DFT results

According to HSE12, monoclinic WPb₂O₅ [C2/c, No. 15] has a computed bandgap energy of 3.31 eV. In the lab, it shows a band gap of 3.4 eV (powder, UV/Vis reflectance edge). At the HISS level, cubic SnCoMnTi [F4̄3m, No. 216] (+3% biaxial strain in the (001) plane) shows a volume of 13.9 Å³/atom. At the PET-OMat-S (machine-learned potential) level, Li2SnGeS4 [I-42m] shows a softest optical mode frequency at q = 0 (negative if unstable) of -84.17 cm⁻¹. According to rVV10, trigonal PtZrTiSe₆ [P312, No. 149] has a volume of 24.1 Å³/atom.